First-principles data

- Rh$_{2}$S$_{3}$ [Pbcn]: MS2 lattice parameter a 8.507 angstrom, b-axis length 6.004 angstrom, cell length c 6.171 angstrom [experiment: a = 8.462, b = 5.985, c = 6.138 Å (diffraction, on the paper's own axes)]
- L12 LuPd$_{3}$: vdW-DF-cx lattice parameter a 4.025 angstrom [experiment: a = 4.036 Å (diffraction)]
- Pt2B [P63/mmc]: revPBE+D3 lattice parameter a 2.884 angstrom, cell length c 10.312 angstrom
- Ga$_{2}$GeNa$_{2}$S$_{6}$ [Fdd2]: HSE06 lattice parameter a 12.555 angstrom, b-axis length 22.757 angstrom, cell length c 7.435 angstrom [experiment: a = 12.405, b = 22.73, c = 7.274 Å (293 K, diffraction, on the paper's own axes)]
- hexagonal perovskite Ba$_{5}$O$_{15}$Ta$_{4}$: vdW-DF3-opt2 lattice parameter a 5.792 angstrom, cell length c 11.808 angstrom [experiment: a = 5.776, c = 11.82 Å (diffraction)]
- BrCdHgS [Cmmm]: r2SCAN+D4 lattice parameter a 9.601 angstrom, b-axis length 16.574 angstrom, cell length c 5.462 angstrom
- delta-NTa [Fm$\bar{3}$m]: SCAN lattice parameter a 4.378 angstrom [experiment: a = 4.336 Å (δ, fcc)]
- antifluorite Li$_{2}$Te [Fm$\bar{3}$m]: BEEF-vdW lattice parameter a 6.534 angstrom [experiment: a = 6.517 Å]